DFT results

We ran GGA-PBE on the tin oxide SnO in Fm-3m and found that its cell volume per atom is 16.7 Å³/atom. When SnO (P4/nmm) is measured, the volume is 17.46 Å³/atom (diffraction).

When GeLi2O3 in Cmc21 is calculated with SevenNet-l3i5 (machine-learned potential), the cell volume per atom is 11.1 Å³/atom. Experiment gives it a volume of 10.66 Å³/atom (diffraction).

When COSc2 in R-3m is calculated with LDA, the electronic density of states near the Fermi level (within about 0.2 eV) is 0.085 states/eV per atom.

When Hf3NbFe8 in P3m1 (no spin) is calculated with r²SCAN, the cell volume per atom is 13.0 Å³/atom.

We ran GGA-PBEsol on the indium gallium phosphide InGa2P3 in P3m1 ([0001] axis strained uniaxially by -3%) and found that its elastic strain energy is 8.784 meV per atom and its uniaxial stress (+ tensile, − compressive) is -4.271 GPa.

We ran HSE06@PBE on a 2D sheet of tungsten molybdenum sulfide WMoS4 (biaxial strain ε_∥ = +0.5%) and found that its CBM depth below vacuum is 3.81 eV.

When the indium gallium aluminum antimonide InGa2Al2Sb5 in R3m is calculated with r²SCAN, the cell volume per atom is 30.4 Å³/atom.

When CsGaOSe in Pmm2 (under 1 GPa pressure) is calculated with MACE-MPA-0 (machine-learned potential), the cell volume per atom is 25.6 Å³/atom.

When Co3Pt2Pd in P4/mmm is calculated with GGA-PBE, the magnetic moment is 1.11 μB/atom.

When Na2CoAlO4 in C2/m (-1.6% uniaxial strain along [001]) is calculated with GGA-PBEsol, the elastic strain energy is 2.347 meV per atom and the uniaxial stress (+ tensile, − compressive) is -4.767 GPa.

When the cadmium zinc oxide CdZnO2 in P3m1 is calculated with PBE+D4 (remark: doubtful: the gap is so narrow that the bands may be crossed or inverted), the calculated E_g (direct) is 0.030 eV.

When the magnesium cadmium selenide MgCdSe2 in R3m is calculated with LDA, the cell volume per atom is 26.3 Å³/atom.

We ran vdW-DF-cx on vacancy-ordered double perovskite Cs2SnCl6 in Fm-3m (+2.4% biaxial strain in the (001) plane) and found that its elastic strain energy is 2.058 meV per atom and its mean biaxial stress (tension positive) is 0.408 GPa.

When the magnesium mercury tungsten oxide MgHgW2O8 in P2 is calculated with CHGNet 0.3.0 (machine-learned potential), the cell volume per atom is 12.8 Å³/atom.

When the vanadium chromium oxide V3CrO8 in Cmmm ((001)-plane biaxial strain: +1.5%) is calculated with optB86b-vdW, the magnetic moment is 0.41 μB/atom.

When MoCoZn2 intermetallic in P4/mmm is calculated with RPBE, the calculated bandgap is 0.00 eV.

When the strontium titanium oxide SrTiO3 in P4mm ((001)-plane biaxial strain: +1.6%) is calculated with revPBE, the cell volume per atom is 12.8 Å³/atom. Experiment gives unstrained SrTiO3 (Pm-3m) a volume of 11.91 Å³/atom (diffraction).

When the scandium aluminum oxide ScAl3O6 in R3 is calculated with vdW-DF, the cell volume per atom is 9.7 Å³/atom.

We ran PW91 on NiAs-type PtSn in P63/mmc and found that its cell volume per atom is 21.1 Å³/atom. In experiments on PtSn (P63/mmc), the volume is 19.91 Å³/atom (diffraction).

When the magnesium lead oxide MgPb3O4 in I4mm ((001)-plane biaxial strain: +2.25%) is calculated with rev-vdW-DF2, the electron effective mass m* is 0.47 mₑ.

We ran PET-OMat-S (machine-learned potential) on tetragonal perovskite O3PbTi ([100] axis strained uniaxially by -1.2%) and found that its cell volume per atom is 14.0 Å³/atom. Experiment gives unstrained O3PbTi (P4mm) a volume of 12.62 Å³/atom (298 K, diffraction).

When C3Ge2Si4Sn in P3m1 is calculated with MACE-MPA-0 (machine-learned potential), the elastic stiffness coefficient c44 is 1.01 GPa and the Poisson's ratio (Voigt–Reuss–Hill average) is 0.402.

When AgGaSeTe in Cm (-0.8% uniaxial strain along [001]) is calculated with GGA-PBEsol, the electronic density of states near the Fermi level (within about 0.2 eV) is 0.419 states/eV per atom, the average Fermi velocity is 6.827 10⁵ m/s, the elastic strain energy is 0.249 meV per atom and the uniaxial stress (+ tensile, − compressive) is -0.283 GPa.

We ran GGA-PBEsol on In3Al2P3As2 in Cm (+1.5% biaxial strain in the (001) plane) and found that its hole effective mass (harmonic mean over directions) is 0.173 mₑ, its elastic strain energy is 3.767 meV per atom and its mean biaxial stress (tension positive) is 1.657 GPa.